DFT results

At the LDA level, C14 TaCr2 shows a calculated bandgap of 0.0 eV.
According to r²SCAN+D4, Ta2Te in P4/nmm has a sliding barrier ΔE_slide of 2.73 meV/Å² and an energy barrier for interlayer sliding at the more resistant gap if two exist of 2.73 meV/Å².
At the r2SCAN level, silicon dissolved at low concentration in MoB-type WB shows a ΔH_sol(Si on B site) of 1.63 eV, an enthalpy of solution of Si substituting for B at the solubility limit of 2.10 eV and a Si_B defect relaxation volume ΔV_rel of 7.5 Å³.
At the r2SCAN level, He at an interstitial site (He_i) in ullmannite-type IrSbSe in P213 shows a ΔM_tot of the cell on adding one He atom of 0.00 μB.
According to r2SCAN, Y4SeS2 in R-3m has an elongation of the Wulff shape of 1.09, a flatness of the equilibrium crystal shape of 1, a Wulff-averaged surface energy of 0.734 J m-2 and a formation energy at a particle size of 5 nm of -1.719 eV per atom.
According to the study of doping limits (r²SCAN, against HSE06's band edges), Zn2TiO4 in P4322 has an n-type Fermi-level pinning position below the conduction band edge of 0.48 eV and a p-type Fermi-level pinning energy above the valence-band maximum of 1.96 eV.
At the HSE06 level, Ca2Sc2O5 in C2/m shows a calculated smallest valence-to-conduction band separation at the same k-point of 5.27 eV.
According to r2SCAN, GeV4Te8 in F-43m has a maximum local moment m_max of 1.98 μB, a saturation magnetic polarisation J_s of 0.25 T, a magnitude of the spin polarization at the Fermi level of 93 % and a min(E_non-FM) − E_FM of 5 meV per magnetic atom.
According to r²SCAN, against HSE06's band edges, Ni at an interstitial site (Ni_i) in Bi12SnO20 in I23 has an E_C − E_D of 0.71 eV, a defect acceptor level above the valence band edge of 3.16 eV and an energy separation between the deepest defect level and the nearest band edge of 1.46 eV.
According to PBEsol, Zr5Al3C in P63/mcm has a volume per atom of 18 A^3/atom.
At the HSE06 level, LaGaSe2 in Pm shows a calculated bandgap of 1.0 eV.
At the r²SCAN+rVV10 level, Mg3WO6 in P21/c shows a density ρ of 5.79 g/cm^3, a decomposition energy (negative if stable) of 61 meV/atom and a cohesive energy per atom of 5.86 eV per atom.
At the r2SCAN level, a Zr15VO32(03-2) slab in P1 (remark: may be polar) shows a surface energy σ of 1.2 J m-2.
According to r2SCAN, a Sr8Ta15SbO48(010) slab in P1 has a surface energy σ of 1.4 J m-2.
At the r2SCAN level, CsCl-type OsSi shows a formation enthalpy of -0.3 eV per atom. Experiment gives OsSi (P213) a formation enthalpy of -65.2 kJ/mol (298 K).
According to fully quasi-harmonic phonons in HSE06 (with r²SCAN's k-mesh correction), SmRhO3 in Pnma has a HSE06 fully quasi-harmonic mean linear CTE at 300 K of 6.9 ppm/K.
At the the study of a defect (r²SCAN, against HSE06's band edges) level, interstitial Ni in InGa2AlO6 in C2/c shows a mid-gap defect formation energy in the most favourable chemical-potential limit of 1.36 eV and an interstitial formation energy at mid-gap (elemental reference) of 1.36 eV.
According to HSE06, Ir8As23N in Pm has a calculated bandgap of 0.3 eV.
At the r²SCAN+rVV10 level, VS3 in P21/m shows a calculated smallest direct bandgap minus fundamental bandgap of an isolated layer of 0.29 eV, a monolayer ionization potential of 5.26 eV, a vacuum level difference across the freestanding monolayer of 0.00 eV, a calculated band gap increase from bulk to freestanding monolayer of 0.13 eV and an areal magnetization of an isolated monolayer of 0 μB per nm².
According to PET-MAD scaled to r²SCAN, in a cluster expansion on structures that the potential relaxed and DFT didn't, CdIn2S4 in Fd-3m (pair: Cd In) has an order–disorder transition temperature from an MLIP-based cluster expansion scaled to DFT of 1840 K, an antisite defect fraction x_AS(1000 K) from a DFT-scaled MLFF cluster expansion of 5.6 % and an ordering energy ΔE_ord (CE of a machine-learned interatomic potential, with scaling to DFT) of 47 meV/atom.
At the r²SCAN+U level, Sr16Mn8O29 in P1 shows an incompressibility of 114 GPa.
At the r²SCAN, against HSE06's band edges level, a Pt substitutional on In (Pt_In) in CaFe2O4-type SrIn2O4 shows an E_C − E_D of 1.03 eV and an energy separation between the deepest defect level and the nearest band edge of 1.03 eV.
According to r²SCAN+rVV10, RhSe2Cl7 in P21/c has a calculated bandgap of 2.2 eV.
At the HSE06 level, TaVO4 in I41md shows a calculated smallest valence-to-conduction band separation at the same k-point of 2.85 eV, a density ρ of 7.42 g/cm^3 and a decomposition energy (negative if stable) of -39 meV/atom.
At the r2SCAN level, a Mn5Si3-type Y5Si3(0001) slab shows a work function Φ of 2.4 eV. Experiment gives Y5Si3 (P63/mcm) a work function of 3.5 eV.
At the HSE06 level, NaHgAsO4 in Cmcm shows a calculated smallest valence-to-conduction band separation at the same k-point of 3.43 eV.
According to r2SCAN, RbSc3S4 in P63/mmc has a density ρ of 3.48 g/cm^3, a decomposition energy (negative if stable) of 12 meV/atom, a cohesive energy per atom of 5.13 eV per atom and a DOS at E_F of 0.45 per eV per atom.
At the HSE06 level, Tl3TaS4 in I-43m shows a calculated bandgap of 3.3 eV. Experiment gives it a band gap of 2.6 eV.
According to r²SCAN+rVV10, Ca2Fe7O11 in C2/m has a volume per atom of 10 A^3/atom.
According to r2SCAN, wadsleyite-type Mn2GeO4 has a maximum local moment m_max of 4.18 μB, a saturation magnetic polarisation J_s of 0.00 T and a min(E_non-FM) − E_FM of -75 meV per magnetic atom.
At the HSE06 level, SrO3 in Aea2 shows a magnetization M of 0.0 μ_B/atom.
According to LDA, a C40 NbSi2(21-31) slab has a surface energy σ of 2.4 J m-2.